* monoclinic magnesium wolframate: the RPA on the bulk modulus (on r²SCAN's orbitals) RPA bulk modulus 151 GPa [experiment: bulk modulus = 160 GPa (wolframite, powder, high-pressure x-ray diffraction)]